[revPBE] cubic barium titanium lead oxide (Ba₂TiPbO₆) [Fm-3m]: hole mass (harmonic mean over directions) = 1.293 m_e
[DFT (PBEsol)] rhombohedral Hg₂SeTe [R3m], (10-10) plane strained biaxially by +3%: lattice constant c = 22.56 Å, density = 7.771 g/cm³, mean distance to the nearest neighbour = 2.716 Å, shortest distance from Se to its first shell of neighbours = 2.674 Å, longest distance from Se to its first shell of neighbours = 2.739 Å, strain normal to the (10-10) plane = -3.246 %
[MACE-MPA-0+D3(BJ) (machine-learned potential)] hexagonal CO₂ [P6₂22], at 9 gigapascals: volume = 8.2 Å³ per atom [expt.: CO2 (Pa-3) at ambient pressure: volume = 14.82 Å³/atom (150 K, diffraction)]
[DFT (PBE)] SnSiO4 [C2], -2% uniaxial strain along [100]: energy relative to the unstrained cell = 1.152 meV/atom, uniaxial stress, positive in tension = -0.700 GPa
[SevenNet-l3i5 (machine-learned potential)] monoclinic tungsten tantalum silicide (W₃TaSi₅) [Cm]: bulk modulus = 215 GPa
[DFT (PBE)] orthorhombic Fe-Pt-Pd-Ni compound FePtPdNi [Pmmm]: lowest optical phonon at the zone centre (negative if imaginary) = 111.5 cm⁻¹
[r2SCAN meta-GGA] tetragonal barium indium tantalum oxide (Ba₂InTaO₆) [P4/mmm]: theoretical band gap = 1.02 eV
[DFT (PBEsol)] MgAl [Fd-3m]: volume = 19.0 Å³ per atom
[r2SCAN meta-GGA] KLaHf2O6 [P4/mmm]: lattice constant a = 4.079 Å, lattice constant c = 8.236 Å, density = 7.646 g/cm³, mean distance to the nearest neighbour = 2.203 Å
[DFT-LDA] rhombohedral Sb₂SSeTe [R3m]: hole mass (harmonic mean over directions) = 0.129 m_e
[DFT (PBE)] orthorhombic Cs₄ClBr₃ [Cmmm] (remark: doubtful): hole mass (harmonic mean over directions) = 1.573 m_e
[PBE0] tetragonal TaSbO₅ [I4mm], at 20 gigapascals: theoretical band gap = 3.70 eV
[HSE06@PBE] tetragonal tantalum oxide (Ta₂O₅) [I4/mmm], at 2 gigapascals: theoretical band gap = 3.50 eV [expt.: Ta2O5 (Amm2) at ambient pressure: band gap = 4.0 eV (powder, diffuse reflectance)]
[MACE-MPA-0 (machine-learned potential)] WTi3Si4 [Pm] (remark: without LO-TO splitting): highest zone-center phonon frequency = 425 cm⁻¹
[HSE06@PBE] MgZnO2 [Pmc21], +4.5% shear strain between [001] and [100]: theoretical band gap = 3.80 eV [expt.: MgZnO2 (alloy, P63mc): band gap = 4.5 eV (film)]
[HSE03] ZnSc2O4 [Fd-3m]: theoretical smallest direct gap = 4.670 eV
[PBE+U] orthorhombic Gd-Au-In compound GdAu₃In₃ [Pmmn]: theoretical gap between filled and empty bands at the mesh's k-points, which can be wider than the band gap (0 if under 0.1 eV) = 0.00 eV
[DFT (PBE)] hexagonal iron silicide (FeSi) [P6₃/mmc], relaxed from the NiAs structure type: density of states within about 0.2 eV of the Fermi level = 0.843 states/eV per atom, mean Fermi velocity = 3.173 10⁵ m/s, spin polarisation near the Fermi level = 11.59 %
[HSE06@PBE] trigonal Ga₄Se₃S [P3m1], +5.4% [11-20]/[0001] shear strain: theoretical band gap = 1.61 eV
[DFT (PBEsol)] zircon-type ZrSiO₄: theoretical band gap = 4.69 eV [expt.: band gap = 7.1 eV (estimate from synchrotron-excited luminescence spectra)]
[r2SCAN meta-GGA] AlFe₂O₄ spinel: density of states within about 0.4 eV of the Fermi level = 0.348 states/eV per atom, spin polarisation near the Fermi level = -100 %, largest spin moment on one atom = 3.920 μB
[DFT (PBEsol)] trigonal AlGaBN₃ [P3m1]: formation energy = -0.80 eV per atom
[r2SCAN meta-GGA] zirconium sulfide (ZrS₂), freestanding sheet: electron affinity = 5.23 eV
[optB88-vdW] rhombohedral Sn₂Si₃C₄Ge [R3m], at 4.5 gigapascals: density of states within about 0.2 eV of the Fermi level = 0.186 states/eV per atom
[PBE+D3(BJ)] tetragonal AgI [P4/nmm], +3% biaxial strain in the (001) plane: lowest optical phonon at the zone centre (negative if imaginary) = 17.80 cm⁻¹
[DFT (PBEsol)] monoclinic cesium titanium sulfide (Cs₄Ti₂S₅) [Cm] (remark: doubtful): hole mass (harmonic mean over directions) = 9.140 m_e, largest spin moment on one atom = 0.090 μB
[RPBE] 4H-SiC [P63mc], +2.4% biaxial strain in the (0001) plane: energy relative to the unstrained cell = 20.73 meV/atom, mean in-plane stress, positive in tension = 12.31 GPa
[DFT (PBEsol)] monoclinic Ga₂Cu₂S₃Se [C2]: mean electron effective mass = 0.09 electron masses
[DFT (PBE)] cubic rubidium fluoride (RbF) [F-43m]: mean electronic relative permittivity = 1.798, long-wavelength refractive index (mean over directions) = 1.341, birefringence (extraordinary less ordinary index) = 0.000 [expt.: RbF (NaCl type, Fm-3m): electronic permittivity = 1.9 (infrared reflectivity oscillator fit); RbF (cubic, Fm-3m): refractive index = 1.398 (at 589 nm, 298 K)]
[r2SCAN meta-GGA] hafnium molybdenum sulfide (HfMoS₄), freestanding sheet, biaxially strained in plane by +2.25% (remark: doubtful: so small a gap may close between the k-points): theoretical band gap = 0.04 eV
[DFT (PBEsol)] monoclinic SnGeSb₄Te₈ [Cm], (001) plane strained biaxially by -2.4%: lattice constant a = 13.27 Å, lattice constant b = 5.887 Å, lattice constant c = 12.25 Å, density = 6.452 g/cm³, mean distance to the nearest neighbour = 2.868 Å, shortest distance from Sn to its first shell of neighbours = 2.876 Å
[PET-OMat-S+D3(BJ) (machine-learned potential)] monoclinic W₄SeS₇ [Cm], (100) plane strained biaxially by -2%: volume = 17.4 Å³ per atom